First-principles data

According to G0W0+BSE, MgGa2O4 [R3m] has a refractive index at 589 nm with excitons of 1.899. In experiments on MgGa2O4 (spinel, Fd-3m), the refractive index is 1.88 (single crystal, at 600 nm, ellipsometry).
At the HSE06+BSE level, Mg2GeO4 [Fd-3m, No. 227] shows a refractive index at 589 nm with excitons of 1.838. Measurements on Mg2GeO4 (Fd-3m) find a refractive index of 1.769 (powder, at 589 nm, grain immersion in white light).
At the G0W0+BSE level, KAg3ZrS4 (potassium silver zirconium sulfide) [P-43m, No. 215] shows a refractive index at 589 nm with excitons of 2.364.
According to HSE06+BSE, cubic LaAlO3 [Pm-3m, No. 221] has a refractive index at 589 nm with excitons of 2.156. In the lab, LaAlO3 (R-3c) shows a refractive index of 2 (single crystal, at 611 nm).
At the HSE06+BSE level, K2NiF4-type Ba2ZrO4 shows a refractive index at 589 nm with excitons of 2.160.
According to HSE06+BSE, Pb3Sc4O9 (lead scandium oxide) [R-3m, No. 166] has a refractive index at 589 nm with excitons of 2.588.
At the HSE06+BSE level, cubic BN shows a refractive index at 589 nm with excitons of 2.145. Experimentally, it has a refractive index of 2.12 (cubic).
According to HSE06+BSE, CaCu2O2 [I41/amd] has a refractive index at 589 nm with excitons of 2.667.